Simulation summary

| Compound | Symmetry | Case | Functional | Remark | Result | expt. |
|---|---|---|---|---|---|---|
| rhombohedral Ba₂AsPS₆ | R3 | - | r2SCAN+D3(BJ) | - | average electron effective mass 0.33 m_0 | - |
| tetragonal Ga₄BAs₅ | I-4m2 | +2% strain applied along the [100] axis | CHGNet 0.3.0 (machine-learned potential) | - | E_strain 0.722 meV per atom; uniaxial normal stress (compression negative) 0.487 GPa | - |
| cubic V₆RhGa | Pm-3 | - | LDA | - | cell volume per atom 12.8 Å3/atom | - |
| trigonal Ta₂Nb₂CN | P3m1 | - | r2SCAN | - | electronic DOS in a window of about ±0.2 eV centered on the Fermi energy 0.381 states/eV per atom | - |
| cubic Ba₂ZrMnO₆ | Fm-3m | - | PBEsol | not the ground state | K_0 174 GPa | - |
| tetragonal BaPt₂As | I-42d | -3% strain along the [110] axis, no transverse cell relaxation | HISS | - | electronic DOS in a window of about ±0.2 eV centered on the Fermi energy 0.170 states/eV per atom; uniaxial normal stress (compression negative) -2.654 GPa | - |
| tetragonal HfZrRh₆ | P4/mmm | - | PBEsol | without LO-TO splitting | highest Γ-point phonon frequency 217 cm^-1 | - |
| monoclinic ZnSiPSb | Cc | biaxially strained by +1.5% in the (001) plane | HSE06 | - | computed electronic band gap 1.31 eV | - |
| trigonal Cd₅Hg₃S₈ | P3m1 | biaxially strained by -3% in the (0001) plane | PET-MAD-S 1.6+D3(BJ) (machine-learned potential) | - | wavenumber of the lowest-lying optical phonon at the Brillouin zone centre (negative if imaginary) 13.90 cm^-1 | - |
| Al2B | P63/mmc | - | PET-OMAD-S (machine-learned potential) | doubtful: it includes the strain energy of another functional's geometry | formation energy from the elements 0.26 eV per atom | - |
| Sn2Si3Ge5 | R3m | - | HSE06 | - | computed electronic band gap 0.37 eV | - |
| fluorite-type SiO2 | Fm-3m | - | DD-PBE0 | - | computed electronic band gap 4.11 eV | SiO2 (phase not stated): band gap 9.0 eV (300 K) |
| tetragonal Hg₂SnSiAs₄ | I-4 | (001) in-plane biaxial strain of +2%, no out-of-plane cell relaxation | LDA | - | E_strain 8.541 meV per atom; direction-averaged in-plane stress σ_ip (positive for tension) 2.609 GPa | - |
| trigonal ZnTe | P-3m1 | - | r2SCAN+D3(BJ) | - | computed electronic band gap 1.26 eV | ZnTe (F-43m): band gap 2.26 eV |
| tetragonal Ti₂TaSb | P4/mmm | at the lattice parameters of Ti₂TaBi | r2SCAN | - | average nearest-neighbor distance 2.906 Å; mean distance between the antimony site and the 10 closest atoms 2.958 Å | - |
| tetragonal KAgO | P4/nmm | - | r2SCAN | - | computed electronic band gap 0.35 eV | - |